{"compound": "InGaSTe", "space_group": "Pmn21", "system": "(100) surface, 8.2 Å film", "method": "DFT-LDA", "electron affinity [eV]": 5.12}
{"compound": "InN", "system": "(11-20) film, ~7 Å thick, outermost In replaced by Sc", "method": "DFT (PBE)", "electron affinity [eV]": 2.47}
{"compound": "pyrite-type CdS2 (001)", "system": "9.4 Å thick", "method": "DFT (PBE)", "electron affinity [eV]": 3.93}
{"compound": "ordered Sn0.5Ge0.5O2 (001)", "space_group": "I41/a", "system": "8.0 Å thick", "method": "HSE06@PBE", "electron affinity [eV]": 6.22}
{"compound": "Na3LiAgCl3Br2 (100)", "space_group": "Imm2", "system": "7.9 Å thick", "method": "r2SCAN+rVV10", "electron affinity [eV]": 2.90}
{"compound": "YIn2GaN4 (010)", "space_group": "Cm", "system": "3.6 Å thick", "method": "HSE06@PBE", "electron affinity [eV]": 2.48}
{"compound": "ordered GaP0.2As0.4Sb0.4 (100)", "space_group": "Imm2", "system": "8.3 Å thick", "method": "r2SCAN meta-GGA", "electron affinity [eV]": 3.87}
{"compound": "ordered Hf0.5Zr0.5Se2 (010)", "space_group": "P21/m", "system": "5.9 Å thick", "method": "r2SCAN meta-GGA", "electron affinity [eV]": 4.35}
{"compound": "InP (110)", "system": "10.5 Å thick", "method": "DFT (PBE)", "electron affinity [eV]": 4.13, "experimental value": "electron affinity 4.4 eV ((110) face, derived from the photoelectric threshold)"}
{"compound": "In2AlP3 (10-10)", "space_group": "P-3m1", "system": "6.6 Å thick", "method": "DFT (PBE)", "electron affinity [eV]": 4.08}
{"compound": "ZrSSe", "space_group": "P-3m1", "system": "sheet, 4-layer-thick film", "method": "revPBE", "electron affinity [eV]": 5.73}
{"compound": "CdTiCl6", "system": "Nb substituting for Ti in a sheet, 1 in 4", "method": "DFT (PBEsol)", "electron affinity [eV]": 5.62}
{"compound": "beta-Ge3N4 (0001)", "space_group": "P63/m", "system": "7.7 Å thick", "method": "DFT (PBEsol)", "electron affinity [eV]": 5.24}
{"compound": "ordered GaSe0.625S0.375", "system": "sheet", "method": "PBEsol+D3(BJ)", "electron affinity [eV]": 3.65}
{"compound": "In2CS (11-20)", "space_group": "R3m", "system": "7.6 Å thick", "method": "DFT-LDA", "electron affinity [eV]": 4.62}
{"compound": "zinc-blende GaP", "space_group": "F-43m", "system": "(110) surface, 15.6 Å film", "method": "DFT (PBE)", "electron affinity [eV]": 4.13, "experimental value": "electron affinity 3.74 eV ((110) face, photoemission ionisation energy less the band gap)"}